First-principles data

A Va_Nb^× center (4-fold site) in Nb5Si2P [Fmmm] (simulation box of 32 atoms) was studied in AM05, where its near-Fermi-level density of states (DOS, window half-width ≈ 0.4 eV) equals 0.472 states/eV per atom.
Within HISS, a Cu_Mg^× center in SrMgCu2Si2 [P-3m1] (simulation box of 24 atoms) is found to have a near-Fermi-level density of states (DOS, window half-width ≈ 0.4 eV) of 0.335 states/eV per atom.
Within DFT (r2SCAN), Pb substituting for Mg (3-fold site) in Ba6Mg7 [R-3m] (1 in 14) is found to have a near-Fermi-level density of states (DOS, window half-width ≈ 0.4 eV) of 0.964 states/eV per atom.
HfZr12Al3 [P4/mmm] was studied in r2SCAN+SOC, where its near-Fermi-level density of states (DOS, window half-width ≈ 0.4 eV) equals 0.992 states/eV per atom.
Within BEEF-vdW, La3Co2Ge4 [C2/m] is found to have a near-Fermi-level density of states (DOS, window half-width ≈ 0.4 eV) of 0.692 states/eV per atom.
N substituting for C (site 3 of 6) in Sn3Si5C6Ge2 [R3m] (5.56% N) was studied in DFT (LDA) (remark: doubtful: the cells may differ in a second way, such as a distortion that only some of them made, so their differences needn't come from the stated change), where its near-Fermi-level density of states (DOS, window half-width ≈ 0.4 eV) equals 0.144 states/eV per atom.
Cu11In9 [P2/m] was studied in HISS, where its near-Fermi-level density of states (DOS, window half-width ≈ 0.4 eV) equals 0.206 states/eV per atom.
PtNi5Al6 [P4/mmm] was studied in DFT (LDA), where its near-Fermi-level density of states (DOS, window half-width ≈ 0.4 eV) equals 0.411 states/eV per atom.
A Na_Ba center in cubic perovskite BaMoO3 [Pm-3m] (doped with 25% sodium) was studied in r2SCAN+SOC, where its near-Fermi-level density of states (DOS, window half-width ≈ 0.4 eV) equals 0.347 states/eV per atom.
Within DFT-PBEsol, a Va_O^× center (4-fold site) in RuAgO3 [Pmmm] (simulation box of 30 atoms) is found to have a near-Fermi-level density of states (DOS, window half-width ≈ 0.4 eV) of 0.542 states/eV per atom.
Experiment gives FeB (Pnma) an ordered moment of 1.1 μB (for Fe, 4 K, magnetisation). FeB [Cmcm] was studied in HSE12, where its near-Fermi-level density of states (DOS, window half-width ≈ 0.4 eV) equals 0.243 states/eV per atom, its spin polarization around the Fermi energy equals -20.32 % and its largest single-site spin moment (m_max) equals 2.753 μB.
Within r2SCAN+rVV10, HfZr3CN3 [Pm-3m] is found to have a near-Fermi-level density of states (DOS, window half-width ≈ 0.4 eV) of 0.295 states/eV per atom.
Within DFT (LDA), a Pb_Si center in LaV2Si2C [P4/mmm] (1/8 substitution) is found to have a near-Fermi-level density of states (DOS, window half-width ≈ 0.4 eV) of 0.660 states/eV per atom.
Y substituting for Ba in BaPtGaSn2 [I4mm] (1 in 5) was studied in DFT-PBEsol, where its near-Fermi-level density of states (DOS, window half-width ≈ 0.4 eV) equals 0.319 states/eV per atom.
Within DFT (r2SCAN), Hf2NiCu3Al2 [P3m1] is found to have a near-Fermi-level density of states (DOS, window half-width ≈ 0.4 eV) of 0.396 states/eV per atom.
A Cd_In center in Mg4Pt2InAl [P-6m2] (1/4 substitution) was studied in vdW-DF, where its near-Fermi-level density of states (DOS, window half-width ≈ 0.4 eV) equals 0.324 states/eV per atom.
SrCd6Zn3Ag [P-6m2] was studied in DFT (r2SCAN), where its near-Fermi-level density of states (DOS, window half-width ≈ 0.4 eV) equals 0.333 states/eV per atom and its energy of mixing ΔE_mix (reference states: SrCd6Zn4 and SrCd6Ag4, both in space group P-6m2) equals 0.046 meV/atom.
A Cu_Co center in Mg2RuCoSb2 [C2/c] (1/4 substitution) was studied in BEEF-vdW, where its near-Fermi-level density of states (DOS, window half-width ≈ 0.4 eV) equals 0.590 states/eV per atom, its spin polarization around the Fermi energy equals -2.45 %, its net magnetic moment of the simulation cell (spin only) equals 1.181 μB and its largest single-site spin moment (m_max) equals 0.640 μB.
Within DFT (r2SCAN), a Va_Ge^× center (site 2 of 12) in Ge6C [R3m] (simulation box of 42 atoms) is found to have a near-Fermi-level density of states (DOS, window half-width ≈ 0.4 eV) of 0.175 states/eV per atom.
Ta substituting for Sc in Sc2Se [P63/mmc] (1 in 16) was studied in r2SCAN+rVV10, where its near-Fermi-level density of states (DOS, window half-width ≈ 0.4 eV) equals 1.135 states/eV per atom.
A Mg_Pt^× center (next to 4 Mg and 8 Pt) in MgPt3 [Cmmm] (simulation box of 32 atoms) was studied in DFT-PBEsol, where its near-Fermi-level density of states (DOS, window half-width ≈ 0.4 eV) equals 0.582 states/eV per atom.
Within DFT (r2SCAN), La4SbN2 [P2_1/m] is found to have a near-Fermi-level density of states (DOS, window half-width ≈ 0.4 eV) of 0.588 states/eV per atom.
Within DFT-PBEsol, a Se_O center (next to 2 Mg and 2 V) in MgV2O4 [Imma] (1/16 substitution) is found to have a near-Fermi-level density of states (DOS, window half-width ≈ 0.4 eV) of 0.472 states/eV per atom, a spin polarization around the Fermi energy of 88.87 %, a net magnetic moment of the simulation cell (spin only) of 16 μB and a largest single-site spin moment (m_max) of 1.819 μB.
Mn2Fe2NiPd2 [I4mm] was studied in hybrid DFT (HSE06), where its near-Fermi-level density of states (DOS, window half-width ≈ 0.4 eV) equals 0.381 states/eV per atom, its spin polarization around the Fermi energy equals -45.85 % and its largest single-site spin moment (m_max) equals 3.876 μB.
A Sb_Pd center (site 2 of 2) in D022 Pd3In (1/24 substitution) was studied in hybrid DFT (HSE06), where its near-Fermi-level density of states (DOS, window half-width ≈ 0.4 eV) equals 0.294 states/eV per atom.
Mg substituting for Ni (4-fold site) in CuNi5Te8 [I-4m2] (1 in 10) was studied in GAM, where its near-Fermi-level density of states (DOS, window half-width ≈ 0.4 eV) equals 0.686 states/eV per atom.
Within hybrid DFT (HSE06), a F_i^× center in ZnIn5Te8 [C2] (simulation box of 28 atoms) is found to have a near-Fermi-level density of states (DOS, window half-width ≈ 0.4 eV) of 0.247 states/eV per atom.
Within DFT-PBEsol, a neutral Ga interstitial in MgZn6Ga2 [Immm] (27-atom cell) is found to have a near-Fermi-level density of states (DOS, window half-width ≈ 0.4 eV) of 0.296 states/eV per atom.
Within hybrid DFT (HSE06), Li substituting for Ag in LaYAgZn [F-43m] (1 in 8) is found to have a near-Fermi-level density of states (DOS, window half-width ≈ 0.4 eV) of 0.752 states/eV per atom.
Within OFR2, Pt7Ag5 [Pmm2] is found to have a near-Fermi-level density of states (DOS, window half-width ≈ 0.4 eV) of 0.755 states/eV per atom.
Ga substituting for Si (next to 3 Ge, 3 Mo, 2 Si and 1 Ta) in TaMo3Ge4Si4 [Pm] (25% Ga) was studied in hybrid DFT (HSE06), where its near-Fermi-level density of states (DOS, window half-width ≈ 0.4 eV) equals 0.283 states/eV per atom.
Within HISS, an In_Si center (site 2 of 2) in W2TiSi2C5 [R3m] (1/8 substitution) is found to have a near-Fermi-level density of states (DOS, window half-width ≈ 0.4 eV) of 0.225 states/eV per atom.